potassium tungstate (C2/m); r²SCAN; volume per atom: 18.3 Å³/atom; vs experiment: volume = 18.36 Å³/atom (diffraction)
HfTaN₂ (P-6m2), substitutional Se on the N site (Se_{N}), 1 in every 18 substituted; GGA-PBE; density of states N(E) averaged over approximately EF ± 0.4 eV: 0.328 states/eV per atom
IrPtSi2 (P21/m), neutral Si-on-Ir antisite, 32-atom cell, from the pure elements; PET-OMat-S (machine-learned potential); ΔEf: 2.82 eV
Sr₂PdO₃ (Immm), substitutional Fe on the Pd site (Fe_{Pd}), 1 in every 5 substituted; LAK (remark: doubtful: it includes the strain energy of another functional's geometry); energy of substitution: -1.56 eV
PbCdTe₂ (R-3m); PET-OMat-S (machine-learned potential); second-order elastic constant C44: 16.43 GPa
Sc₂InN₃(1 1 0) slab (I4/mmm), 4.6 Å thick; LDA; VBM depth below vacuum: 4.23 eV
TiTaSi₄ (P2₁/m), substitutional Bi on the Si site (Bi_{Si}) (site 2 of 4), 12.5% Bi-doped; GGA-PBEsol; density of states N(E) averaged over approximately EF ± 0.4 eV: 0.473 states/eV per atom
MnPt₂Ni₉ (P2/m), substitutional Ag on the Pt site (Ag_{Pt}), 1 in every 4 substituted; GGA-PBE (remark: doubtful: it includes the strain energy of another functional's geometry); energy of substitution: 1.15 eV
RuNiAl₂(1 1 0) slab (P4/mmm), 8.4 Å thick; GGA-PBEsol; density of states N(E) averaged over approximately EF ± 0.2 eV: 0.545 states/eV per atom
Mg3ZnO4 (Cmmm), neutral Mg vacancy (site 1 of 2), 32-atom cell; GGA-PBE; total spin magnetic moment of the cell: 2 μ_B; maximum site-projected spin moment: 0.153 μ_B
Cu2GaAlO4 (P-3m1), Pb substituting for Ga, 1 in 4; GGA-PBEsol; energy of substitution: 5.08 eV
Ni₄MnCu₃ (I4/mmm), substitutional Pd on the Cu site (Pd_{Cu}) (next to 4 Cu and 8 Ni), 16.7% Pd-doped; GGA-PBEsol; total spin magnetic moment of the cell: 10.84 μ_B; maximum site-projected spin moment: 3.412 μ_B
Sb₂TeS₂, ultrathin sheet; PBEsol+D3(BJ) (remark: doubtful: it includes the strain energy of another functional's geometry); alloy formation energy referenced to the corresponding Sb₂Te₃ and Sb₂S₃ sheets: 39.44 meV atom⁻¹
TaWSSe₃ (P3m1), substitutional Nb on the W site (Nb_{W}), 25% Nb-doped; LDA; density of states N(E) averaged over approximately EF ± 0.4 eV: 0.478 states/eV per atom
Ti₂SiGe (C2/m); PET-MAD-S 1.6 (machine-learned potential); lowest zone-center optical phonon frequency (negative if imaginary): 61.69 cm^-1
FeCoB2 (Pmn21); GGA-PBEsol; magnetization M: 0.27 Bohr magnetons per atom
alpha-VSO₅, neutral O vacancy (Vac_{O}) (1-fold site), 28-site supercell; r²SCAN (remark: doubtful: two programs disagree under PBEsol); maximum site-projected spin moment: 2.032 μ_B
cubic cesium zirconium iodide(1 1 1) slab, 6.7 Å thick; r²SCAN; CBM depth below vacuum: 3.66 eV
Ga₃AlP₄ (P-4m2), substitutional Si on the P site (Si_{P}) (next to 4 Ga), 1 in every 16 substituted; PBE+D3(BJ); theoretical widest DOS gap near the Fermi level EF: 1.295 eV; theoretical E_LUMO − E_HOMO: 0.000 eV
K₄ZnAs₂(11-20) slab (R-3m), 5.7 Å thick; PBE0@PBE; VBM depth below vacuum: 2.91 eV
ferroelectric lithium niobate; PET-OMAD-S (machine-learned potential); volume per atom: 10.5 Å³/atom; vs experiment: volume = 10.62 Å³/atom (293 K, diffraction)
AlPb(1 0 0) slab (C2/m), 21.1 Å thick; EAM (force field); specific surface energy: 0.50 J m⁻²
beryllium chloride (P-3m1); PBE+D3(BJ) (remark: doubtful); unit-cell parameter c: 5.744 Å; average layer spacing d_avg: 5.744 Å
YNbSi₄ (C2); GGA-PBEsol; unit cell dimension a: 3.636 Å; unit cell dimension b: 15.19 Å; unit-cell parameter c: 3.644 Å